phenacite-type lithium tungsten oxide by MS2 -> volume 13 Å³/atom; vs measured: volume 13.61 Å³/atom (diffraction)